First-principles data

When VFeCoGa in F-43m is calculated with r2SCAN, the largest site-resolved magnetic moment is 1.79 μB, the μ0M is 0.00 T and the magnitude of the spin polarisation P at the Fermi energy is 0.00 %. When AgMnF6 in P-1 is calculated with r2SCAN+U, the largest site-resolved magnetic moment is 2.46 μB, the μ0M is 0.23 T and the energy gain of the FM state over the most stable alternative spin configuration is -18 meV per magnetic atom. We ran r2SCAN on Mn5Fe2 in C2/c and found that its largest site-resolved magnetic moment is 3.58 μB, its μ0M is 0.00 T and its magnitude of the spin polarisation P at the Fermi energy is 0.00 %. When cryolite-type sodium hexafluorochromate(III) is calculated with r2SCAN+U (remark: the magnetic order is undecided), the largest site-resolved magnetic moment is 2.41 μB, the μ0M is 0.29 T and the energy gain of the FM state over the most stable alternative spin configuration is 0.0 meV per magnetic atom. We ran r2SCAN+rVV10 on HfBeBi in P4/nmm (remark: the magnetic order is undecided) and found that its largest site-resolved magnetic moment is 0.15 μB, its μ0M is 0.06 T, its magnitude of the spin polarisation P at the Fermi energy is 15 % and its energy gain of the FM state over the most stable alternative spin configuration is 0.0 meV per magnetic atom. When Ruddlesden–Popper Ca3Mn2O7 in Cmc21 is calculated with r2SCAN+U, the largest site-resolved magnetic moment is 2.52 μB, the μ0M is 0.00 T and the energy gain of the FM state over the most stable alternative spin configuration is -25 meV per magnetic atom. We ran r2SCAN on Hf2Cr2C3 in C2/m and found that its largest site-resolved magnetic moment is 1.23 μB, its μ0M is 0.00 T, its magnitude of the spin polarisation P at the Fermi energy is 0.00 % and its energy gain of the FM state over the most stable alternative spin configuration is -30 meV per magnetic atom. We ran r2SCAN+U on FeIn(BO3)2 in R-3 and found that its largest site-resolved magnetic moment is 4.08 μB, its μ0M is 0.00 T and its energy gain of the FM state over the most stable alternative spin configuration is -7 meV per magnetic atom. When FeNiAs4 in P21/c is calculated with r2SCAN, the largest site-resolved magnetic moment is 1.07 μB, the μ0M is 0.00 T, the magnitude of the spin polarisation P at the Fermi energy is 0.00 % and the energy gain of the FM state over the most stable alternative spin configuration is -48 meV per magnetic atom. We ran HSE06 on ordered Sr1.75Ca0.25MnSbO6 in I-4 (remark: the magnetic order is undecided) and found that its largest site-resolved magnetic moment is 3.29 μB, its μ0M is 0.38 T and its energy gain of the FM state over the most stable alternative spin configuration is 0.0 meV per magnetic atom. When Sr3Co2O6 in C2/c is calculated with r2SCAN+U, the largest site-resolved magnetic moment is 2.94 μB, the μ0M is 0.00 T and the energy gain of the FM state over the most stable alternative spin configuration is -1 meV per magnetic atom. As measured, Sr3Co2O6 (R-3c) has a saturation moment per atom of 0.4091 μB (powder, in a saturating field, SQUID magnetometry). We ran r2SCAN+rVV10 on YMnB in P4/nmm and found that its largest site-resolved magnetic moment is 2.09 μB, its μ0M is 0.48 T, its magnitude of the spin polarisation P at the Fermi energy is 10 % and its energy gain of the FM state over the most stable alternative spin configuration is 4 meV per magnetic atom. We ran r2SCAN on LiCo4O8 in R-3m (remark: the magnetic order is undecided) and found that its largest site-resolved magnetic moment is 0.81 μB and its μ0M is 0.00 T. We ran r2SCAN on Ca2Co12P7 in P-6 and found that its largest site-resolved magnetic moment is 1.36 μB, its μ0M is 0.35 T, its magnitude of the spin polarisation P at the Fermi energy is 45 % and its energy gain of the FM state over the most stable alternative spin configuration is 22 meV per magnetic atom. When MnMoSeO6 in P21212 is calculated with r2SCAN+U+rVV10, the largest site-resolved magnetic moment is 4.20 μB, the μ0M is 0.00 T and the energy gain of the FM state over the most stable alternative spin configuration is -8 meV per magnetic atom. When Hf4MnBi2 in I4/mcm is calculated with r2SCAN+rVV10, the largest site-resolved magnetic moment is 2.07 μB, the μ0M is 0.00 T, the magnitude of the spin polarisation P at the Fermi energy is 0.00 % and the energy gain of the FM state over the most stable alternative spin configuration is -7 meV per magnetic atom. When Na3GdI6 in C2 is calculated with r2SCAN+rVV10 (remark: the magnetic order is undecided), the largest site-resolved magnetic moment is 7.01 μB, the μ0M is 0.22 T and the energy gain of the FM state over the most stable alternative spin configuration is 0.0 meV per magnetic atom. When Sc7Sb2Te2 in Imm2 is calculated with r2SCAN+rVV10 (remark: the magnetic order is undecided), the largest site-resolved magnetic moment is 0.44 μB, the μ0M is 0.04 T, the magnitude of the spin polarisation P at the Fermi energy is 29 % and the energy gain of the FM state over the most stable alternative spin configuration is -14 meV per magnetic atom. When Dy5InAl2 in I4/mcm is calculated with r2SCAN (remark: 4f moments left out; the magnetic order is undecided), the largest site-resolved magnetic moment is 0.08 μB, the μ0M is 0.05 T and the magnitude of the spin polarisation P at the Fermi energy is 2 %. When Sc4Co3Ru in P4/mmm is calculated with r2SCAN, the largest site-resolved magnetic moment is 1.25 μB, the μ0M is 0.00 T and the magnitude of the spin polarisation P at the Fermi energy is 0.00 %. When PrVO3 in Pnma is calculated with r2SCAN+rVV10 (remark: 4f moments left out), the largest site-resolved magnetic moment is 1.46 μB and the μ0M is 0.00 T. When Mn4Co5Ga in C2/m is calculated with r2SCAN, the largest site-resolved magnetic moment is 2.98 μB, the μ0M is 1.64 T, the magnitude of the spin polarisation P at the Fermi energy is 68 % and the energy gain of the FM state over the most stable alternative spin configuration is 27 meV per magnetic atom. We ran r2SCAN on Sc3PN in Cmcm (remark: the magnetic order is undecided) and found that its largest site-resolved magnetic moment is 0.06 μB, its μ0M is 0.06 T, its magnitude of the spin polarisation P at the Fermi energy is 12 % and its energy gain of the FM state over the most stable alternative spin configuration is 1 meV per magnetic atom. When Mn3Nb6O11 in P-3m1 is calculated with HSE06, the largest site-resolved magnetic moment is 4.21 μB, the μ0M is 0.00 T and the energy gain of the FM state over the most stable alternative spin configuration is -35 meV per magnetic atom.